* fluorite-type strontium chloride: r2SCAN+D3 mass per unit volume 3.13 g/cm3, ΔE vs. competing phases -272 meV/atom; vs experiment: density 3.1 g/cm³
* LiAl(CO3)2 (R-3): r2SCAN+rVV10 calculated energy band gap 5.5 eV
* Li<sub>4</sub>Al<sub>2</sub>Si (R-3m): r²SCAN magnetic moment per atom 0.0 μB per atom
* OsZn<sub>2</sub>H<sub>6</sub> (Fm-3m): r2SCAN+rVV10 formation energy from the elements 0.0 eV per atom
* Li<sub>2</sub>Tl<sub>2</sub>SiS<sub>4</sub> (C222): r²SCAN mass per unit volume 4.76 g/cm3, ΔE vs. competing phases 44 meV/atom, E<sub>coh</sub> 3.59 eV per atom
* AgCa<sub>2</sub>YS<sub>4</sub> (Cmmm): HSE06 calculated minimum direct band gap 3.47 eV
* NaSb<sub>3</sub>O<sub>4</sub>I<sub>2</sub> (P1): r²SCAN ΔE vs. competing phases 57 meV/atom
* Mg<sub>3</sub>ZnO<sub>4</sub> (Pm-3m): HSE06 calculated energy band gap 4.2 eV
* HfNF (Pmmn): r2SCAN+rVV10 mass per unit volume 9.09 g/cm3, ΔE vs. competing phases 85 meV/atom, E<sub>coh</sub> 6.94 eV per atom
* Zr<sub>4</sub>CuGe (I422): r²SCAN calculated energy band gap 0.0 eV
* Hf4ZnC3 (R-3m): PBE V/N 14 Å^3/atom
* FeNiBeSi (F-43m): r²SCAN mass per unit volume 6.47 g/cm3, E<sub>coh</sub> 4.83 eV per atom, total DOS at the Fermi energy 0.319 per eV per atom
* HoO(IO3) (Pca21): r2SCAN+D4 (remark: without LO-TO splitting) highest optical phonon frequency at Γ 800 cm⁻¹
* brenkite (Ca<sub>2</sub>(CO<sub>3</sub>)F<sub>2</sub>): HSE06 calculated energy band gap 7.4 eV
* LiMgF<sub>3</sub> (R-3): PBEsol, of the electrons alone, at long wavelengths index of refraction 1.420, linear birefringence 0.003
* LaB<sub>2</sub>C<sub>2</sub> (I4/mcm): r²SCAN V/N 12 Å^3/atom; vs experiment: LaB2C2 (P4/mbm): volume 11.55 Å³/atom (diffraction)
* Ra<sub>2</sub>SiO<sub>4</sub> (Pnma): r²SCAN mass per unit volume 7.52 g/cm3, ΔE vs. competing phases -86 meV/atom, E<sub>coh</sub> 5.87 eV per atom
* NpSbO<sub>6</sub> (R-3): PBEsol V/N 14 Å^3/atom
* Sc<sub>2</sub>RhO<sub>2</sub> (I4/mmm): PBEsol magnetic moment per atom 0.0 μB per atom
* ScNi<sub>4</sub>Ga (F-43m), element: Ni: r2SCAN, with a core hole average Ni 2p3/2 binding energy (core-hole method) 852.42 eV, site-to-site spread in Ni 2p3/2 binding energy (max − min) 0.00 eV
* Pd<sub>2</sub>Te<sub>4</sub>Se<sub>3</sub> (R3): r2SCAN+rVV10 V/N 24 Å^3/atom
* NbMoCo (Fmmm): r²SCAN formation energy from the elements 0.0 eV per atom
* LiGeTaO<sub>5</sub> (Cc): G0W0 with spin-orbit coupling calculated energy band gap 6.2 eV
* CaMg (Pm-3m), wavelength: 633, thickness: 10: r²SCAN lowest principal plasma energy 6.01 eV, energy E<sub>pl</sub> of the lowest-lying plasmon 10.19 eV, hyperbolic bandwidth 0.00 eV
* NbRuOsGa (F-43m): r²SCAN V/N 15 Å^3/atom
* MgB<sub>2</sub>C<sub>2</sub> (I4/mcm): r2SCAN, of the electrons alone, at long wavelengths index of refraction 3.700, linear birefringence 0.704
* Bi<sub>2</sub>TeCl (R-3m): HSE06 calculated minimum direct band gap 0.12 eV
* 2H-tungsten disulfide (P6<sub>3</sub>/mmc): HSE06 calculated energy band gap 1.5 eV; vs experiment: band gap 1.35 eV (2H, single crystal, 300 K, indirect, optical absorption)
* TlPbSe<sub>2</sub> (P4/mmm): isotropic Eliashberg theory in PBEsol isotropic Eliashberg T<sub>c</sub> 7.9 K
* platinum pyrophosphate (P2<sub>1</sub>/c): r²SCAN V/N 12 Å^3/atom; vs experiment: volume 12.11 Å³/atom (diffraction)
* BiAlB<sub>2</sub>S<sub>6</sub> (P1): r2SCAN+rVV10 magnetic moment per atom 0.0 μB per atom
* Pt<sub>2</sub>O<sub>3</sub>F<sub>2</sub> (C2/c): r²SCAN mass per unit volume 10.23 g/cm3, ΔE vs. competing phases 91 meV/atom, E<sub>coh</sub> 3.92 eV per atom, total DOS at the Fermi energy 0.13 per eV per atom